Calculated properties

| Crystal | Space group | System | Method | Remark | Result | experiment |
|---|---|---|---|---|---|---|
| PdSe2 | Pnnm | - | r²SCAN | - | mean atomic volume 23.4 Å³/atom | PdSe2 (Pbca): volume 21.20 Å³/atom (diffraction) |
| BaSrV<sub>2</sub>O<sub>6</sub> | P6<sub>3</sub>/mmc, no. 194 | - | r²SCAN | - | rigidity modulus 68 GPa; elastic modulus 175 GPa | - |
| Pb<sub>4</sub>AsP<sub>3</sub> | P-1, no. 2 | - | r2SCAN+rVV10 | - | rigidity modulus 16 GPa; elastic modulus 39 GPa | - |
| Hg<sub>2</sub>Mo<sub>2</sub>O<sub>7</sub> | P-1, no. 2 | - | PBEsol | - | bulk modulus K 23 GPa | - |
| Cs<sub>2</sub>InSe<sub>2</sub>I | I-4m2, no. 119 | (116) slab | r2SCAN+rVV10 | - | surface formation energy 0.30 J/m2 | - |
| Cu<sub>3</sub>HfTa<sub>3</sub>O<sub>11</sub> | Cc, no. 9 | temperature: 300 | Boltzmann equation in r2SCAN+U | - | κ<sub>l</sub>,avg at room temperature from r²SCAN+U 1.53 W m-1 K-1; minimum over directions of the lattice thermal conductivity κ<sub>l</sub> at room temperature from Boltzmann transport using r2SCAN with a Hubbard U correction 1.31 W m-1 K-1; r2SCAN+U Boltzmann-transport phonon thermal conductivity anisotropy factor (highest/lowest direction) at room temperature 1.35; r2SCAN+U average phonon linewidth-to-frequency ratio at room temperature 4.8 %; κ<sub>C</sub>/(κ<sub>P</sub> + κ<sub>C</sub>) at room temperature (r2SCAN+U phonon BTE) 42.62 % | - |
| LiNbO<sub>3</sub> (lithium metaniobate) | P31c, no. 159 | - | HSE06 | - | calculated electronic band gap 4.64 eV | LiNbO3 (R3c): optical gap 3.7 eV (single crystal) |
| CdZnTe<sub>2</sub> | P-4m2, no. 115 | - | r2SCAN+rVV10 | - | rigidity modulus 18 GPa; elastic modulus 48 GPa | - |
| Ba<sub>3</sub>Al<sub>6</sub>Ge<sub>2</sub>O<sub>16</sub> | P1, no. 1 | (101) slab | r²SCAN | perhaps lowered by a distortion | surface formation energy 1.31 J/m2 | - |
| Y3Se2S | Immm | (130) surface | r²SCAN | - | surface formation energy 0.54 J/m2 | - |
| Ag<sub>2</sub>GaBO<sub>4</sub> | I-4, no. 82 | - | AMSET without the carriers' screening of phonons (r2SCAN's bands fitted to HSE06's, with spin-orbit coupling) | - | AMSET-calculated hole mobility μ<sub>h</sub> at 600 K 0.0 cm²/Vs; maximum p-type power factor at 600 K from AMSET 2.6 μW/(cm K²); thermoelectric power from AMSET for 10¹⁹ holes/cm³ at 600 K 627 μV/K; dimensionless figure of merit at 600 K, optimized over hole concentration, for an assumed phonon thermal conductivity 0.15; second-best-axis μ<sub>p</sub> at 600 K computed with AMSET 0.0 cm²/Vs; inverse hole lifetime due to polar phonons in the impurity-free crystal at 600 K 862.9 per ps | - |
| BiMnTiO<sub>5</sub> | Pbam, no. 55 | - | r2SCAN+U | - | heat of formation -2.30 eV atom⁻¹ | - |